Q: What does PET-MAD-S 1.6 (machine-learned potential) give for In5As4Sb (space group R3m) (-1.5% uniaxial strain along [11-20]) (remark: without LO-TO splitting)?
A: The maximum zone-center phonon frequency (no LO-TO splitting) is 225 cm⁻¹.

Task: estimate the r2SCAN+D3(BJ) result for 1T-S2Ta (space group P-3m1) (uniaxial strain ∥ [11-20]: +2.4%) (remark: without LO-TO splitting).
Answer: maximum zone-center phonon frequency (no LO-TO splitting) 378 cm⁻¹
Experimentally, unstrained S2Ta (2H, P63/mmc) has a highest zone-centre phonon of 404 cm⁻¹ (single crystal, 300 K, Raman spectroscopy).

Task: estimate the PBEsol result for AgCdZr6 (space group Pm-3) (remark: without LO-TO splitting).
Answer: maximum zone-center phonon frequency (no LO-TO splitting) 231 cm⁻¹

Task: estimate the r2SCAN result for Be4S7SeZn4 (space group P3m1) (remark: without LO-TO splitting).
Answer: maximum zone-center phonon frequency (no LO-TO splitting) 621 cm⁻¹

Q: What does HSE06 give for VP4 (space group C2/c) (-1.6% biaxial strain in the (100) plane) (remark: without LO-TO splitting)?
A: The maximum zone-center phonon frequency (no LO-TO splitting) is 529 cm⁻¹.

Q: What does MACE-MPA-0 (machine-learned potential) give for InMg2N4P (space group Pmn2_1) (remark: without LO-TO splitting)?
A: The maximum zone-center phonon frequency (no LO-TO splitting) is 828 cm⁻¹.

Q: What does PBEsol give for AlB2GaO7Sr (space group R3) (biaxially strained by -1.5% in the (0001) plane) (remark: without LO-TO splitting)?
A: The maximum zone-center phonon frequency (no LO-TO splitting) is 1286 cm⁻¹.

Q: What does PET-OMat-S (machine-learned potential) give for zinc-blende GaSb (remark: without LO-TO splitting)?
A: The maximum zone-center phonon frequency (no LO-TO splitting) is 212 cm⁻¹.
Experiment gives it a highest zone-centre phonon of 225.6 cm⁻¹ (zinc blende, Raman scattering).

Q: What does r2SCAN give for AlInN2 (space group R3m) (remark: without LO-TO splitting)?
A: The maximum zone-center phonon frequency (no LO-TO splitting) is 792 cm⁻¹.

Task: estimate the r2SCAN result for ScInS2 (space group P63/mmc) (-4.5% biaxial strain in the (0001) plane) (remark: without LO-TO splitting).
Answer: maximum zone-center phonon frequency (no LO-TO splitting) 404 cm⁻¹

Q: What does HSE06 give for VRh (space group Pm-3m) (remark: without LO-TO splitting)?
A: The maximum zone-center phonon frequency (no LO-TO splitting) is 187 cm⁻¹.

Q: What does BLYP+D3(BJ) give for CaBi2O6 (space group P-31m) (-1% biaxial strain in the (0001) plane) (remark: without LO-TO splitting)?
A: The maximum zone-center phonon frequency (no LO-TO splitting) is 538 cm⁻¹.